Calculated properties

Compound  Symmetry  Case  Theory  Volume [Å³/atom]  experimental value
CSi5  R32  -1% biaxial strain in the (0001) plane  GGA-PBEsol  15.8  -
RhPt3  Pmmn  -  GGA-PBEsol  14.7  -
C14H10N4O4  P-1  at 1 GPa  r2SCAN+D3(BJ)  9.5  C14H10N4O4 (P-1) at ambient pressure: volume 10.53 Å³/atom (298 K, diffraction)
Cd4SSe2Te  P4/mmm  -  r²SCAN  23.8  -
Sn2Sc2Te5  P-3m1  -  r2SCAN+rVV10  31.2  -
MgMoN2  P63/mmc  +1.5% biaxial strain in the (0001) plane  CHGNet 0.3.0+D3(BJ) (machine-learned potential)  9.7  unstrained MgMoN2 (P63/mmc): volume 9.68 Å³/atom (298 K, diffraction)
Rb2SI4  I4/mmm  -  r²SCAN  46.6  -
Hf2PtSe3Te3  Cm  -0.8% uniaxial strain along [100]  rev-vdW-DF2  26.2  -
CoPtGeSi  Pmc2_1  -  HSE  13.6  -
SrLaAsSe  C2  -  PET-MAD-S 1.6+D3(BJ) (machine-learned potential)  29.8  -
Ta3Ru  P4/mmm  -0.75% biaxial strain in the (001) plane  GGA-PBEsol  16.4  -
B2Al10AsP7Sb4  Cm  -  GGA-PBEsol  22.1  -